At the PBE0 level, ordered Sc0.5Ga0.5N (#38) (on the lattice of ScInN2) shows a calculated energy band gap of 1.8 eV.
At the AM05 level, ZrSH2 (#160) shows a calculated energy band gap of 0.0 eV.
According to HSE06 hybrid DFT, InZr4B2Se (#187) has a calculated energy band gap of 0.0 eV.
According to HSE06 hybrid DFT, ordered In0.5Al0.5Bi (#59) (on the lattice of InAlSb2) (remark: doubtful: it relaxed to a cell whose proportions differ from the given one's by over 8%) has a calculated energy band gap of 0.0 eV.
According to HSE06 hybrid DFT, InRh2Si (P4/mmm) has a calculated energy band gap of 0.0 eV.
At the HSE06 hybrid DFT level, SrRhF6 (strontium rhodium fluoride) (#148) (remark: doubtful: it relaxed to a cell whose proportions differ from the given one's by over 8%) shows a calculated energy band gap of 2.3 eV.
At the rev-vdW-DF2 level, RbScO2 (P63/mmc) (at 6 GPa) shows a calculated energy band gap of 3.4 eV.
At the MS0 level, PbSnGe4S2Te4 (#8) (+3% biaxial strain in the (001) plane) shows a calculated energy band gap of 0.4 eV.
At the HSE06 hybrid DFT level, CaLa2Ni2 (P2/m) shows a calculated energy band gap of 0.0 eV.
According to DD-r2SCANH, ZnMgGeS4 (#82) has a calculated energy band gap of 4.2 eV.
According to HISS, Ca4GeAs (#123) (on the lattice of Ca4SnAs) has a calculated energy band gap of 0.0 eV.
According to DFT (PBEsol), ScTlSnBr6 (scandium thallium tin bromide) (#149) (-0.75% uniaxial strain along [1-100]) has a calculated energy band gap of 2.4 eV.
At the DD-r2SCANH+SOC level, Al2MgGeO6 (#146) (on the lattice of MgAl2SnO6) shows a calculated energy band gap of 7.3 eV.
At the mTASK level, marcasite-type osmium diphosphide shows a calculated energy band gap of 1.1 eV. In experiments on it, the band gap is 1.2 eV (C18).
According to HISS, stannite copper zinc germanium selenide (+2% biaxial strain in the (001) plane) has a calculated energy band gap of 1.3 eV. In experiments on unstrained Cu2ZnGeSe4 (tetragonal), the band gap is 1.63 eV.
At the HSE06 hybrid DFT level, PbBi2S4 (lead bismuth sulfide) (#166) shows a calculated energy band gap of 1.3 eV.
According to HISS+SOC, Na2Ga2OSe3 (C2) (+1% uniaxial strain along [010]) has a calculated energy band gap of 3.2 eV.
According to HSE06 hybrid DFT, RhAlCu4 (P4/mmm) has a calculated energy band gap of 0.0 eV.
At the HSE06 hybrid DFT level, CrAlCl6 (R-3) shows a calculated energy band gap of 3.2 eV.
According to HSE06 hybrid DFT, W5Ag intermetallic (#65) (+1% biaxial strain in the (001) plane) has a calculated energy band gap of 0.0 eV.
According to DFT-LDA, NbRuN2 (Pmc21) has a calculated energy band gap of 0.0 eV.
At the PBEsol+D3(BJ) level, ZnNaSeH (#166) shows a calculated energy band gap of 2.0 eV.
According to B3PW91, zinc-blende GaSb (F-43m) (at 3 GPa) has a calculated energy band gap of 1.4 eV. Measurements on GaSb (F-43m) at ambient pressure find a band gap of 0.8 eV (80 K, optical absorption edge).
At the DD-r2SCANH level, Rb6OPo2 (P-3m1) shows a calculated energy band gap of 2.9 eV.